Calculated properties

compound	symmetry	case	measured	functional	elastic stiffness c44 [GPa]	VRH Poisson's ratio	aggregate compressional wave velocity V_P [km/s]	polycrystalline shear wave velocity [km/s]	Debye characteristic temperature from elastic data [K]
KNi2Se2	I4/mmm	on the lattice of KNi2S2	unstrained KNi2Se2 (ThCr2Si2-type tetragonal, I4/mmm): Debye temperature = 211 K (powder, calorimetric, specific heat)	SevenNet-l3i5 (machine-learned potential)	19.27	0.388	3.207	1.372	174.6
Ru2CoAl3	P4/mmm	-	-	PET-OMat-S (machine-learned potential)	120.5	0.272	6.597	3.692	520.6
ZnHgCd₃S₅	R3m, rhombohedral	-	-	SevenNet-0 (machine-learned potential)	12.81	0.371	3.861	1.747	200.1
Mn₈CrVHf₆	I4/mmm, tetragonal	-	-	PET-OMat-S (machine-learned potential)	43.73	0.301	4.255	2.268	306.6